β-cuprous iodide (No. 186)
functional: r²SCAN+rVV10 shifted to the HSE06 gap
long-wavelength index of refraction: 2.30
high-frequency dielectric constant: 5.28
optical constant n at 589 nm: 2.41
Δn(λ → ∞): 0.022
Δn(589 nm): 0.027
Abbe number V_d: 14
expt.: CuI (F-43m): electronic permittivity = 4.84; CuI (cubic, F-43m): refractive index = 2.346 (at 589 nm)

Cu3P11 (Cm)
functional: r²SCAN shifted to the HSE06 gap
long-wavelength index of refraction: 3.42
high-frequency dielectric constant: 11.7
optical constant n at 589 nm: 4.16
Δn(λ → ∞): 0.026
Δn(589 nm): 0.075
photon energy at which the direct absorption coefficient reaches 1 μm⁻¹: 1.89 eV

Li2MnF4 (P4322)
functional: r²SCAN+U shifted to the HSE06 gap
long-wavelength index of refraction: 1.43
high-frequency dielectric constant: 2.04
optical constant n at 589 nm: 1.44
Δn(λ → ∞): 0.001
Δn(589 nm): 0.001
Abbe number V_d: 87

tetragonal ordered Sr0.5Ca0.5Te2 (No. 125)
functional: r²SCAN+rVV10 shifted to the HSE06 gap
long-wavelength index of refraction: 3.00
high-frequency dielectric constant: 9.03
optical constant n at 589 nm: 3.96
Δn(λ → ∞): 0.802
Δn(589 nm): 1.595
photon energy at which the direct absorption coefficient reaches 1 μm⁻¹: 1.93 eV

trigonal Cl6 Cs1 Rb1 Zr1 (No. 163)
functional: r²SCAN+rVV10 shifted to the HSE06 gap
long-wavelength index of refraction: 1.67
high-frequency dielectric constant: 2.77
optical constant n at 589 nm: 1.70
Δn(λ → ∞): 0.012
Δn(589 nm): 0.011
Abbe number V_d: 29

V4O7F5 (P1)
functional: r²SCAN+U shifted to the HSE06 gap
long-wavelength index of refraction: 2.11
high-frequency dielectric constant: 4.46
optical constant n at 589 nm: 2.22
Δn(λ → ∞): 0.417
Δn(589 nm): 0.501
Abbe number V_d: 12

Ho6NpO12 (R-3)
functional: r²SCAN shifted to the HSE06 gap
long-wavelength index of refraction: 1.98
high-frequency dielectric constant: 3.94
optical constant n at 589 nm: 2.02
Δn(λ → ∞): 0.052
Δn(589 nm): 0.056
Abbe number V_d: 35

trigonal As1 Br1 Ge1 Hg1 (No. 156)
functional: r²SCAN+rVV10 shifted to the HSE06 gap
long-wavelength index of refraction: 2.96
high-frequency dielectric constant: 8.73
optical constant n at 589 nm: 3.57
Δn(λ → ∞): 0.075
Δn(589 nm): 0.244
photon energy at which the direct absorption coefficient reaches 1 μm⁻¹: 2.07 eV

tetragonal Br2 Rb1 Tl1 (No. 123)
functional: r²SCAN+rVV10 shifted to the HSE06 gap
long-wavelength index of refraction: 2.07
high-frequency dielectric constant: 4.28
optical constant n at 589 nm: 2.16
Δn(λ → ∞): 0.003
Δn(589 nm): 0.007
Abbe number V_d: 15

monoclinic F1 Mo1 O4 Sm1 (No. 14)
functional: r²SCAN shifted to the HSE06 gap
long-wavelength index of refraction: 1.94
high-frequency dielectric constant: 3.75
optical constant n at 589 nm: 1.98
Δn(λ → ∞): 0.059
Δn(589 nm): 0.065
Abbe number V_d: 32

orthorhombic sodium uranate(V) (No. 62)
functional: r²SCAN+U shifted to the HSE06 gap
long-wavelength index of refraction: 2.01
high-frequency dielectric constant: 4.04
optical constant n at 589 nm: 2.06
Δn(λ → ∞): 0.003
Δn(589 nm): 0.004
Abbe number V_d: 29

orthorhombic cesium zinc orthophosphate (No. 62)
functional: r²SCAN shifted to the HSE06 gap
long-wavelength index of refraction: 1.60
high-frequency dielectric constant: 2.55
optical constant n at 589 nm: 1.61
Δn(λ → ∞): 0.008
Δn(589 nm): 0.008
Abbe number V_d: 69